DFT results

DFT (PBE) gives substitutional Na on the K site (NaK) (8-fold site) in K3TaO8 (No. 121) (1 of 6 replaced) a ΔE_sub of 0.7 eV.
HSE06@PBE predicts that a (110)-oriented Cs2SnBr2I4 surface (No. 44) (6.9-Å-thick slab) has a valence band maximum below the vacuum level of 6.5 eV.
DFT (r2SCAN) gives a (100)-oriented YMnAs2 surface (No. 129) (7.7-Å-thick slab) (remark: doubtful: it includes the strain energy of another functional's geometry) a surface energy γ of 1.3 J/m^2.
DFT (PBE) predicts that a (100)-oriented W2Mo surface (No. 12) (9.5-Å-thick slab) has an average nearest-neighbor distance of 2.670 Å, an extent of the slab's atomic coordinates along the surface normal of 7.662 Å and a shortest interatomic distance of 2.647 Å.
vdW-DF2 gives a (010)-oriented MoP2 surface (No. 36) (16.7-Å-thick slab) (remark: doubtful: it includes the strain energy of another functional's geometry) a surface energy γ of 1.0 J/m^2.
MACE-MPA-0 (machine-learned potential) gives a neutral W antisite on the Ta site (WTa) in WTaS2Se2 (No. 187) (24-atom supercell, referenced to the pure elements) (remark: doubtful: it includes the strain energy of another functional's geometry) a formation enthalpy of 0.5 eV.
r2SCAN+rVV10 predicts that a (001)-oriented KSbS2 surface (No. 15) (5.9-Å-thick slab) has an electron affinity of 3.4 eV.
rigid-ion Morse (force field) predicts that the (110) surface of BaSrO2 (P4/mmm) (5.4 Å film) has a surface energy γ of 0.6 J/m^2.
DFT (PBE) predicts that ScGaO3 (C2/m) (remark: without LO-TO splitting) has a top zone-centre optical mode of 698 cm⁻¹.
DFT (LDA) predicts that a (001)-oriented Zr2N surface (No. 136) (6.6-Å-thick slab) has an E_vac − EF of 2.7 eV.
DFT (PBEsol) predicts that rock-salt NdO has a ⟨vF⟩ of 0.768 10⁵ m/s and a maximum local spin moment of 3.361 μ_B.
hybrid DFT (HSE06) gives substitutional F on the O site (FO) (next to 2 Li and 1 Ta) in LiTaO3 (No. 63) (with 16.7% fluorine) a computed largest energy gap near the Fermi level of 4.480 eV and a computed E_LUMO − E_HOMO of 0.000 eV. In experiments on undoped LiTaO3 (R3c), the band gap is 4.8 eV (powder, UV-vis diffuse reflectance).
PBE+D3(BJ) predicts that a free-standing 2D crystal of 4H-GaSe (3 ML) has an energy of cleavage of 0.3 J/m^2.
DFT (r2SCAN) predicts that substitutional Ru on the Co site (RuCo) (next to 6 Co, 2 Ni and 4 Rh) in RhCo2Ni (No. 25) (with 25% ruthenium) has a density of states N(E) averaged over approximately EF ± 0.4 eV of 0.928 states/eV per atom, a spin polarisation of the electronic states near the Fermi level of -38.40 %, a net spin magnetic moment per cell of 10.01 μ_B and a maximum local spin moment of 2.111 μ_B.
DFT (PBE) gives HgZn5S4Se2 (No. 8) an average volume per atom of 22 Å^3/atom.
rev-vdW-DF2 gives a sheet of PtTe (R-3m) (1 layer) an E_vac − EF of 4.8 eV.